First-principles data

At the a learned potential, on a structure that the potential relaxed and DFT didn't level, TlRb$_{3}$H$_{6}$ (space group P2$_{1}$/c) shows a mean atomic volume of the structure optimised with a machine-learned potential and not with DFT of 19.12 Å³/atom, a MLFF formation energy E$_{form}$ of the MLFF-optimised structure without DFT re-optimisation of 0.070 eV atom⁻¹ and a MLP-predicted formation energy with respect to competing phases for a structure relaxed by the MLP only, without DFT of 214 meV/atom.

At the a learned potential, on a structure that the potential relaxed and DFT didn't level, BeMnAl2O6 (space group P-1) shows a mean atomic volume of the structure optimised with a machine-learned potential and not with DFT of 8.44 Å³/atom, a MLFF formation energy E$_{form}$ of the MLFF-optimised structure without DFT re-optimisation of -2.889 eV atom⁻¹ and a MLP-predicted formation energy with respect to competing phases for a structure relaxed by the MLP only, without DFT of 49 meV/atom.

According to a learned potential, on a structure that the potential relaxed and DFT didn't, SrAs$_{2}$O$_{6}$ (space group Pnma) has a mean atomic volume of the structure optimised with a machine-learned potential and not with DFT of 10.67 Å³/atom, a MLFF formation energy E$_{form}$ of the MLFF-optimised structure without DFT re-optimisation of -1.877 eV atom⁻¹ and a MLP-predicted formation energy with respect to competing phases for a structure relaxed by the MLP only, without DFT of 204 meV/atom.

According to a learned potential, on a structure that the potential relaxed and DFT didn't, CrLi$_{2}$N$_{2}$ (space group P$\bar{3}$m1) has a mean atomic volume of the structure optimised with a machine-learned potential and not with DFT of 8.21 Å³/atom, a MLFF formation energy E$_{form}$ of the MLFF-optimised structure without DFT re-optimisation of -0.488 eV atom⁻¹ and a MLP-predicted formation energy with respect to competing phases for a structure relaxed by the MLP only, without DFT of 158 meV/atom.

Experiment gives NaAgF4 (I4/mcm) a volume of 13.50 Å³/atom (diffraction). At the a learned potential, on a structure that the potential relaxed and DFT didn't level, NaAgF4 (space group C2/m) shows a mean atomic volume of the structure optimised with a machine-learned potential and not with DFT of 14.29 Å³/atom, a MLFF formation energy E$_{form}$ of the MLFF-optimised structure without DFT re-optimisation of -1.702 eV atom⁻¹ and a MLP-predicted formation energy with respect to competing phases for a structure relaxed by the MLP only, without DFT of 23 meV/atom.

According to a learned potential, on a structure that the potential relaxed and DFT didn't, MnBaO$_{2}$ (space group Cmce) has a mean atomic volume of the structure optimised with a machine-learned potential and not with DFT of 16.67 Å³/atom, a MLFF formation energy E$_{form}$ of the MLFF-optimised structure without DFT re-optimisation of -2.441 eV atom⁻¹ and a MLP-predicted formation energy with respect to competing phases for a structure relaxed by the MLP only, without DFT of 56 meV/atom.

According to a learned potential, on a structure that the potential relaxed and DFT didn't, Ho2OsGa6 (space group Fm-3m) has a mean atomic volume of the structure optimised with a machine-learned potential and not with DFT of 18.29 Å³/atom, a MLFF formation energy E$_{form}$ of the MLFF-optimised structure without DFT re-optimisation of -0.545 eV atom⁻¹ and a MLP-predicted formation energy with respect to competing phases for a structure relaxed by the MLP only, without DFT of 45 meV/atom.

At the a learned potential, on a structure that the potential relaxed and DFT didn't level, Ba$_{3}$Li$_{4}$Ge$_{2}$N$_{6}$ (space group C2/m) shows a mean atomic volume of the structure optimised with a machine-learned potential and not with DFT of 13.98 Å³/atom, a MLFF formation energy E$_{form}$ of the MLFF-optimised structure without DFT re-optimisation of -0.642 eV atom⁻¹ and a MLP-predicted formation energy with respect to competing phases for a structure relaxed by the MLP only, without DFT of 6 meV/atom.

At the a learned potential, on a structure that the potential relaxed and DFT didn't level, Zr$_{3}$Ba$_{2}$F$_{16}$ (space group P$\bar{1}$) shows a mean atomic volume of the structure optimised with a machine-learned potential and not with DFT of 19.72 Å³/atom, a MLFF formation energy E$_{form}$ of the MLFF-optimised structure without DFT re-optimisation of -4.022 eV atom⁻¹ and a MLP-predicted formation energy with respect to competing phases for a structure relaxed by the MLP only, without DFT of 74 meV/atom.

According to a learned potential, on a structure that the potential relaxed and DFT didn't, BeCo$_{2}$Fe (space group Fm$\bar{3}$m) has a mean atomic volume of the structure optimised with a machine-learned potential and not with DFT of 10.09 Å³/atom, a MLFF formation energy E$_{form}$ of the MLFF-optimised structure without DFT re-optimisation of -0.152 eV atom⁻¹ and a MLP-predicted formation energy with respect to competing phases for a structure relaxed by the MLP only, without DFT of 41 meV/atom.

At the a learned potential, on a structure that the potential relaxed and DFT didn't level, BiNi$_{2}$Li (space group Fm$\bar{3}$m) shows a mean atomic volume of the structure optimised with a machine-learned potential and not with DFT of 14.12 Å³/atom, a MLFF formation energy E$_{form}$ of the MLFF-optimised structure without DFT re-optimisation of -0.084 eV atom⁻¹ and a MLP-predicted formation energy with respect to competing phases for a structure relaxed by the MLP only, without DFT of 139 meV/atom.

According to a learned potential, on a structure that the potential relaxed and DFT didn't, Mn$_{2}$Ba$_{4}$O$_{5}$S (space group C222$_{1}$) has a mean atomic volume of the structure optimised with a machine-learned potential and not with DFT of 20.30 Å³/atom, a MLFF formation energy E$_{form}$ of the MLFF-optimised structure without DFT re-optimisation of -2.467 eV atom⁻¹ and a MLP-predicted formation energy with respect to competing phases for a structure relaxed by the MLP only, without DFT of 87 meV/atom.

At the a learned potential, on a structure that the potential relaxed and DFT didn't level, Tl$_{2}$La$_{3}$ (space group I4/mmm) shows a mean atomic volume of the structure optimised with a machine-learned potential and not with DFT of 31.55 Å³/atom, a MLFF formation energy E$_{form}$ of the MLFF-optimised structure without DFT re-optimisation of -0.409 eV atom⁻¹ and a MLP-predicted formation energy with respect to competing phases for a structure relaxed by the MLP only, without DFT of 74 meV/atom.

According to a learned potential, on a structure that the potential relaxed and DFT didn't, GeB$_{4}$O$_{7}$ (space group P1) has a mean atomic volume of the structure optimised with a machine-learned potential and not with DFT of 8.32 Å³/atom, a MLFF formation energy E$_{form}$ of the MLFF-optimised structure without DFT re-optimisation of -2.459 eV atom⁻¹ and a MLP-predicted formation energy with respect to competing phases for a structure relaxed by the MLP only, without DFT of 31 meV/atom.

At the a learned potential, on a structure that the potential relaxed and DFT didn't level, FeBiPbS$_{4}$ (space group P$\bar{1}$) shows a mean atomic volume of the structure optimised with a machine-learned potential and not with DFT of 24.78 Å³/atom, a MLFF formation energy E$_{form}$ of the MLFF-optimised structure without DFT re-optimisation of -0.361 eV atom⁻¹ and a MLP-predicted formation energy with respect to competing phases for a structure relaxed by the MLP only, without DFT of 115 meV/atom.

According to a learned potential, on a structure that the potential relaxed and DFT didn't, Li$_{4}$SiO$_{5}$ (space group P2$_{1}$/m) has a mean atomic volume of the structure optimised with a machine-learned potential and not with DFT of 9.24 Å³/atom, a MLFF formation energy E$_{form}$ of the MLFF-optimised structure without DFT re-optimisation of -2.322 eV atom⁻¹ and a MLP-predicted formation energy with respect to competing phases for a structure relaxed by the MLP only, without DFT of 97 meV/atom.

According to a learned potential, on a structure that the potential relaxed and DFT didn't, HfBrCl (space group Pnma) has a mean atomic volume of the structure optimised with a machine-learned potential and not with DFT of 23.62 Å³/atom, a MLFF formation energy E$_{form}$ of the MLFF-optimised structure without DFT re-optimisation of -1.553 eV atom⁻¹ and a MLP-predicted formation energy with respect to competing phases for a structure relaxed by the MLP only, without DFT of 62 meV/atom.

At the a learned potential, on a structure that the potential relaxed and DFT didn't level, Zr$_{2}$BaF$_{10}$ (space group C2/c) shows a mean atomic volume of the structure optimised with a machine-learned potential and not with DFT of 20.80 Å³/atom, a MLFF formation energy E$_{form}$ of the MLFF-optimised structure without DFT re-optimisation of -4.009 eV atom⁻¹ and a MLP-predicted formation energy with respect to competing phases for a structure relaxed by the MLP only, without DFT of 65 meV/atom.

At the a learned potential, on a structure that the potential relaxed and DFT didn't level, Be2PN3 (space group Cc) shows a mean atomic volume of the structure optimised with a machine-learned potential and not with DFT of 7.71 Å³/atom, a MLFF formation energy E$_{form}$ of the MLFF-optimised structure without DFT re-optimisation of -1.149 eV atom⁻¹ and a MLP-predicted formation energy with respect to competing phases for a structure relaxed by the MLP only, without DFT of -171 meV/atom.

At the a learned potential, on a structure that the potential relaxed and DFT didn't level, Al$_{2}$Ni$_{2}$Sc (space group P$\bar{3}$m1) shows a mean atomic volume of the structure optimised with a machine-learned potential and not with DFT of 15.22 Å³/atom, a MLFF formation energy E$_{form}$ of the MLFF-optimised structure without DFT re-optimisation of -0.550 eV atom⁻¹ and a MLP-predicted formation energy with respect to competing phases for a structure relaxed by the MLP only, without DFT of 105 meV/atom.

At the a learned potential, on a structure that the potential relaxed and DFT didn't level, MnNbCl6 (space group R-3) shows a mean atomic volume of the structure optimised with a machine-learned potential and not with DFT of 22.74 Å³/atom, a MLFF formation energy E$_{form}$ of the MLFF-optimised structure without DFT re-optimisation of -1.476 eV atom⁻¹ and a MLP-predicted formation energy with respect to competing phases for a structure relaxed by the MLP only, without DFT of 82 meV/atom.

According to a learned potential, on a structure that the potential relaxed and DFT didn't, NaAsTe2 (space group Cc) has a mean atomic volume of the structure optimised with a machine-learned potential and not with DFT of 30.71 Å³/atom, a MLFF formation energy E$_{form}$ of the MLFF-optimised structure without DFT re-optimisation of -0.408 eV atom⁻¹ and a MLP-predicted formation energy with respect to competing phases for a structure relaxed by the MLP only, without DFT of 33 meV/atom.

At the a learned potential, on a structure that the potential relaxed and DFT didn't level, Li4NbBN4 (space group R-3m) shows a mean atomic volume of the structure optimised with a machine-learned potential and not with DFT of 9.94 Å³/atom, a MLFF formation energy E$_{form}$ of the MLFF-optimised structure without DFT re-optimisation of -0.757 eV atom⁻¹ and a MLP-predicted formation energy with respect to competing phases for a structure relaxed by the MLP only, without DFT of 215 meV/atom.

According to a learned potential, on a structure that the potential relaxed and DFT didn't, AgGdGe2Te4 (space group P4/mmm) has a mean atomic volume of the structure optimised with a machine-learned potential and not with DFT of 27.46 Å³/atom, a MLFF formation energy E$_{form}$ of the MLFF-optimised structure without DFT re-optimisation of -0.469 eV atom⁻¹ and a MLP-predicted formation energy with respect to competing phases for a structure relaxed by the MLP only, without DFT of 95 meV/atom.

According to a learned potential, on a structure that the potential relaxed and DFT didn't, ScCa$_{3}$As$_{3}$ (space group R3c) has a mean atomic volume of the structure optimised with a machine-learned potential and not with DFT of 23.51 Å³/atom, a MLFF formation energy E$_{form}$ of the MLFF-optimised structure without DFT re-optimisation of -1.366 eV atom⁻¹ and a MLP-predicted formation energy with respect to competing phases for a structure relaxed by the MLP only, without DFT of 4 meV/atom.

According to a learned potential, on a structure that the potential relaxed and DFT didn't, MgNaN (space group P4/nmm) has a mean atomic volume of the structure optimised with a machine-learned potential and not with DFT of 13.45 Å³/atom, a MLFF formation energy E$_{form}$ of the MLFF-optimised structure without DFT re-optimisation of -0.420 eV atom⁻¹ and a MLP-predicted formation energy with respect to competing phases for a structure relaxed by the MLP only, without DFT of 86 meV/atom.

At the a learned potential, on a structure that the potential relaxed and DFT didn't level, MgH$_{10}$SO$_{8}$ (space group P1) shows a mean atomic volume of the structure optimised with a machine-learned potential and not with DFT of 8.88 Å³/atom.

As measured, NiMoO4 (C2/m) has a formation enthalpy of -251.3 kcal/mol (298 K). At the a learned potential, on a structure that the potential relaxed and DFT didn't level, NiMoO$_{4}$ (nickel molybdate) (space group I4$_{1}$md) shows a mean atomic volume of the structure optimised with a machine-learned potential and not with DFT of 10.63 Å³/atom, a MLFF formation energy E$_{form}$ of the MLFF-optimised structure without DFT re-optimisation of -1.710 eV atom⁻¹ and a MLP-predicted formation energy with respect to competing phases for a structure relaxed by the MLP only, without DFT of 82 meV/atom.

According to a learned potential, on a structure that the potential relaxed and DFT didn't, LiOsGaGe (space group F-43m) has a mean atomic volume of the structure optimised with a machine-learned potential and not with DFT of 13.81 Å³/atom, a MLFF formation energy E$_{form}$ of the MLFF-optimised structure without DFT re-optimisation of -0.101 eV atom⁻¹ and a MLP-predicted formation energy with respect to competing phases for a structure relaxed by the MLP only, without DFT of 157 meV/atom.

At the a learned potential, on a structure that the potential relaxed and DFT didn't level, Mo$_{3}$W$_{3}$K$_{2}$Te$_{6}$ (space group Pm) shows a mean atomic volume of the structure optimised with a machine-learned potential and not with DFT of 38.09 Å³/atom, a MLFF formation energy E$_{form}$ of the MLFF-optimised structure without DFT re-optimisation of -0.343 eV atom⁻¹ and a MLP-predicted formation energy with respect to competing phases for a structure relaxed by the MLP only, without DFT of 102 meV/atom.

According to a learned potential, on a structure that the potential relaxed and DFT didn't, Co$_{4}$Mn$_{2}$Sc$_{3}$Sb$_{5}$ (space group P$\bar{4}$) has a mean atomic volume of the structure optimised with a machine-learned potential and not with DFT of 18.96 Å³/atom, a MLFF formation energy E$_{form}$ of the MLFF-optimised structure without DFT re-optimisation of -0.510 eV atom⁻¹ and a MLP-predicted formation energy with respect to competing phases for a structure relaxed by the MLP only, without DFT of 57 meV/atom.

At the a learned potential, on a structure that the potential relaxed and DFT didn't level, NiKO$_{2}$ (space group Cmcm) shows a mean atomic volume of the structure optimised with a machine-learned potential and not with DFT of 16.87 Å³/atom, a MLFF formation energy E$_{form}$ of the MLFF-optimised structure without DFT re-optimisation of -1.314 eV atom⁻¹ and a MLP-predicted formation energy with respect to competing phases for a structure relaxed by the MLP only, without DFT of 16 meV/atom.